Simulation summary

formula  space group  system  functional  remark  calculated smallest direct gap [eV]  measured
chromium silicide (CrSi2)  P6422  -  B3LYP  -  1.828  smallest direct gap = 0.67 eV (optical absorption)
Sn3S5Se  P3m1  under 0.5 GPa  HSE06@PBE  -  1.946  -
SiGeN2F2  Cmmm  at 4.5 GPa  HSE06@PBE  -  3.015  -
4H-CdTe  P63mc  -  r2SCAN+D3(BJ)  -  1.316  CdTe (zincblende, F-43m): band gap = 1.56 eV (300 K)
AsGa2N3  Imm2  -  HSE06  doubtful: the step to a band edge, which was taken from another method's bands, may not hold here  0.932  -
Pb3GeSSe2Te  -  sheet  HSEsol  -  1.563  -
Ge2Sc2Te5  P-3m1  +1.5% strain along the [0001] axis, no transverse cell relaxation  rev-vdW-DF2  -  0.847  -
ordered AlAs0.5Sb0.5  P3m1  -  GW (G0W0 from PBE)  -  1.026  -
barium silver tin selenide (BaAg2SnSe4)  I222  -  r2SCAN+rVV10  -  0.647  -
barium indium phosphide (BaInP)  I41md  under 1.5 GPa  PBE0  doubtful: the step to a band edge, which was taken from another method's bands, may not hold here  0.805  -
ordered GaP0.25As0.75  Pm  under 1 GPa  HSE06@PBE  -  1.546  GaP0.25As0.75 (alloy, F-43m): band gap = 1.72 eV (film, photoluminescence)
Al2Sn2O7  C2/m  -  HSE06@PBE  -  3.466  -